Compound & Symmetry & System & Functional & Average volume per atom [Å³/atom] & experimental value \\
\hline
hexagonal HfSiC$_{2}$ & P6$_{3}$mc & - & PBE & 13.3 & - \\
hexagonal ordered Si$_{0.5}$Sn$_{0.5}$ & P6$_{3}$mc & - & PBEsol & 26.9 & - \\
rhombohedral ordered InP$_{0.6}$As$_{0.4}$ & R3m & - & GFN1-xTB (tight binding) & 27.1 & - \\
GeSi9 & R3m & - & PBE & 20.7 & - \\
trigonal Zn$_{2}$Cd$_{4}$S$_{5}$Te & P3m1 & - & PET-MAD-S 1.6+D3(BJ) (machine-learned potential) & 24.4 & - \\
orthorhombic CoFe$_{7}$ & Immm & under biaxial strain of +0.5% in the (001) plane & MACE-MPA-0 (machine-learned potential) & 11.9 & - \\
tetragonal CuTh$_{2}$ & I4/mcm & - & PBEsol & 24.4 & volume = 26.00 Å³/atom (diffraction) \\
trigonal Ge$_{2}$Y$_{2}$Te$_{5}$ & P$\bar{3}$m1 & - & rev-vdW-DF2 & 30.9 & - \\